At the SevenNet-l3i5 (machine-learned potential) level, CoNb₄Zr (P4/mmm) shows a minimum optical phonon frequency ω_min at the Γ point (imaginary modes negative) of 52.05 cm-1. According to HSE, LaCoNb2O7Br (P4/mmm) has a net spin moment of 0.25 μB/atom. According to LDA, CdGe₂Br₆ (C2/m) has an average volume per atom of 27.2 Å³ per atom. According to r²SCAN, K2NiF4-type strontium orthostannate (I4/mmm) (at p = 1.5 GPa) has an average electron effective mass of 0.37 m_e. At the r²SCAN level, Ga₆Sr₄O₁₂S (I4̄3m) (+0.75% equibiaxial strain in (001)) shows an average electron effective mass of 0.41 m_e. According to r²SCAN, AlIrZrCa (F4̄3m) has a calculated lowest direct bandgap of 1.556 eV. According to HSE, CdAg₂Cl₄ (C2/m) (constrained to the K₂CdCl₄ lattice) has a calculated lowest direct bandgap of 3.452 eV. According to LDA, CsCuAs (C2/m) (-1.5% biaxial strain in the (100) plane) has a density of states within about 0.2 eV of the Fermi energy of 0.702 states/eV per atom. At the GGA-PBEsol level, LiO (P63/mmc) (started as wurtzite) shows a density of states within about 0.2 eV of the Fermi energy of 1.190 states/eV per atom and a ΔE relative to P63/mmc of 545.1 meV/atom. At the LDA+U level, MgUSr₂O₆ (Fm3̄m) shows a harmonic average of the effective mass of holes over crystal directions of 3.074 m_e. At the r²SCAN level, Y6As2SbBi3 (C2/m) (-1.5% uniaxial strain along [100]) shows a longest As bond length in the first coordination shell of 2.988 Å and a strain averaged over the two transverse directions of 0.266 %. According to WC, ordered Hg₀.₅Zn₀.₅S₀.₇₅Te₀.₂₅ (R3m) (+1% equibiaxial strain in (112̄0)) has a calculated energy gap of 0.00 eV. At the GGA-PBEsol level, K₂SnBr₆ (potassium hexabromostannate) (I4/m) (constrained to the K₂GeBr₆ lattice) (remark: doubtful) shows a harmonic average of the effective mass of holes over crystal directions of 1.310 m_e. According to r2SCAN+D3(BJ), C₆H₆IN (P2₁/m) has a harmonic average of the effective mass of holes over crystal directions of 3.563 m_e. According to GGA-PBEsol, BaAs2O6 (C2/c) (+1.5% uniaxial strain along [001], other dimensions held) has a calculated lowest direct bandgap of 2.813 eV. At the GGA-PBEsol level, InNa₅F₈ (C2/m) (remark: doubtful: it relaxed to a cell whose proportions differ from the given one's by over 8%) shows an average electron effective mass of 0.64 m_e. According to PET-OMAD-S (machine-learned potential), Pt₄W (I4/m) has a minimum optical phonon frequency ω_min at the Γ point (imaginary modes negative) of 111.9 cm-1. According to GGA-PBEsol, GaIrLaSi (Cmcm) has an average volume per atom of 19.8 Å³ per atom. At the GGA-PBEsol level, GaCu₂Sc₂ (P4/mbm) (uniaxial strain ε = +1.2% along [110]) (remark: doubtful) shows a density of states within about 0.2 eV of the Fermi energy of 0.717 states/eV per atom and a strain-induced change in total energy of 0.824 meV/atom. At the TASK level, ordered Sn₁.₅Si₁.₅N₄ (Pm) shows a median optical transition energy E_med of 9.612 eV. According to r2SCAN+D3(BJ), MoW₂ReSe₈ (Imm2) has an average volume per atom of 20.5 Å³ per atom. At the SOGGA level, Pt₃V (Pmmn) shows an average volume per atom of 14.2 Å³ per atom. In experiments on Pt3V (Pm-3m), the volume is 14.49 Å³/atom (diffraction). According to GGA-PBEsol, NiPt₃Fe₃Mn (Pmm2) has a ΔHf of -0.14 eV atom⁻¹. At the GGA-PBEsol level, In₅N₂Sb₃ (Imm2) shows an average volume per atom of 25.1 Å³ per atom.